{"formula": "VFe3N", "sg": "Pm-3m", "xc": "PBE", "remark": "doubtful", "volume per atom [Å^3/atom]": 10.7}
{"formula": "Ag3Pd3Sn2", "sg": "Pm", "xc": "MACE-MPA-0 (machine-learned potential)", "remark": "doubtful: it relaxed to a cell whose proportions differ from the given one's by over 8%", "min. optical phonon freq. at Γ (imag. as negative) [cm⁻¹]": 26.49}
{"formula": "zinc-blende GaAs", "sg": "F-43m", "xc": "LDA", "computed energy band gap [eV]": 0.25, "expt.": "band gap 1.43 eV (zincblende)"}
{"formula": "cubic BaSnO3", "xc": "PBEsol", "volume per atom [Å^3/atom]": 14.0, "expt.": "volume 13.87 Å³/atom (diffraction)"}
{"formula": "CdHgSTe", "sg": "P3m1", "xc": "TASK", "remark": "doubtful: the gap is so narrow that the bands may be crossed or inverted", "computed minimum direct band gap [eV]": 0.101}
{"formula": "MnFe2Ni", "sg": "P4/mmm", "case": "-2% uniaxial strain along [001]", "xc": "CHGNet 0.3.0 (machine-learned potential)", "volume per atom [Å^3/atom]": 10.6}
{"formula": "RePdAgIn", "sg": "F-43m", "xc": "revPBE", "ΔHf [eV/atom]": 0.52}
{"formula": "Fe4STe3", "sg": "Pmm2", "case": "+2% (100) biaxial strain, out-of-plane dimension fixed", "xc": "r2SCAN", "computed energy band gap [eV]": 0.00}
{"formula": "InGaTe2", "sg": "I222", "case": "-1% equibiaxial strain in (010)", "xc": "PBE", "strain-induced change in total energy [meV per atom]": 0.911, "average of the two in-plane principal stresses (tension taken as positive) [GPa]": -0.434}
{"formula": "W2MoS3Se3", "case": "free-standing 2D crystal", "xc": "GLLB-SC", "computed minimum direct band gap [eV]": 2.158}
{"formula": "Sn2Te3S", "sg": "Cm", "case": "-1.5% equibiaxial strain in (010)", "xc": "rev-vdW-DF2", "volume per atom [Å^3/atom]": 29.0}
{"formula": "CuCo7", "sg": "Cmm2", "xc": "PBE", "magnetic moment per atom [μ_B/atom]": 1.47}
{"formula": "MgSn2ZnO4", "sg": "P4/nmm", "xc": "PBE+D3(BJ)", "electron effective mass m* [m_0]": 0.41}
{"formula": "MoSe2", "case": "free-standing 2D crystal, biaxial strain ε∥ = -1.5%", "xc": "PBE", "vacuum work function [eV]": 5.01}
{"formula": "ReSSe", "sg": "P-6m2", "xc": "r2SCAN", "remark": "doubtful: it includes the strain energy of another functional's geometry", "ΔHf [eV/atom]": -0.22}
{"formula": "RhPtCu6", "sg": "P-6m2", "xc": "SevenNet-l3i5 (machine-learned potential)", "bulk modulus B [GPa]": 171}
{"formula": "pyrite-type PtSb2", "sg": "Pa-3", "xc": "PET-MAD-S 1.6 (machine-learned potential)", "volume per atom [Å^3/atom]": 23.1, "expt.": "volume 22.28 Å³/atom (diffraction)"}
{"formula": "Ta3WN4", "sg": "Imm2", "xc": "r2SCAN", "computed energy band gap [eV]": 0.00}
{"formula": "double perovskite Cs2AgInF6", "sg": "Fm-3m", "xc": "PBE", "volume per atom [Å^3/atom]": 19.6}
{"formula": "MnB2", "sg": "P6/mmm", "case": "+2.25% equibiaxial strain in (0001)", "xc": "r2SCAN", "magnetic moment per atom [μ_B/atom]": 0.00, "expt.": "unstrained MnB2 (P6/mmm): saturation moment per atom 0.19 μB (per Mn atom, corrected for Mn3B4 impurity)"}
{"formula": "PbMg5Se6", "sg": "P3m1", "xc": "MACE-MPA-0 (machine-learned potential)", "remark": "without LO-TO splitting", "highest-frequency Γ mode without LO–TO splitting [cm⁻¹]": 287}
{"formula": "Co3B", "sg": "P-3m1", "xc": "PET-OMat-S (machine-learned potential)", "bulk modulus B [GPa]": 196}
{"formula": "Cu3PdN", "sg": "Pm-3m", "case": "+1.5% biaxial strain in the (110) plane", "xc": "SevenNet-l3i5 (machine-learned potential)", "strain-induced change in total energy [meV per atom]": 3.193, "average of the two in-plane principal stresses (tension taken as positive) [GPa]": 2.937}
{"formula": "CoPd", "sg": "Cmmm", "case": "uniaxially strained by +1% along [001]", "xc": "PBEsol", "volume per atom [Å^3/atom]": 12.7}
{"formula": "Li2CuBi", "sg": "Fm-3m", "xc": "r²SCAN+D3(BJ)", "computed energy band gap [eV]": 0.00}
{"formula": "Sr3HfSnO7", "sg": "I4mm", "xc": "PBEsol", "hole effective mass (harmonic mean over directions) [m_0]": 1.329}
{"formula": "Mo2SeTe3", "sg": "P-6m2", "case": "-0.5% equibiaxial strain in (0001)", "xc": "rev-vdW-DF2", "volume per atom [Å^3/atom]": 23.9}
{"formula": "monoclinic Gd2O3", "xc": "PBEsol", "ΔHf [eV/atom]": -3.56, "expt.": "formation enthalpy -1819.6 kJ/mol (monoclinic, 298 K)"}
{"formula": "HgZn3Te4", "sg": "Amm2", "case": "-3% [010] uniaxial strain, lateral dimensions fixed", "xc": "HSE06@PBE", "computed energy band gap [eV]": 1.54}
{"formula": "Hf2Zr5N7", "sg": "C2/m", "case": "+2.4% equibiaxial strain in (010)", "xc": "LDA", "average DOS within approximately ±0.4 eV of the Fermi level [states/eV per atom]": 0.318}
{"formula": "Al2NP", "sg": "R3m", "xc": "PBEsol", "bulk modulus B [GPa]": 111}
{"formula": "Ba3SrNi2O6", "sg": "Cc", "xc": "PBE+U", "unit cell dimension a [Å]": 5.803, "lattice parameter b [Å]": 11.38, "c-axis lattice parameter [Å]": 12.45, "lattice parameter β (conventional cell) [deg]": 94.00}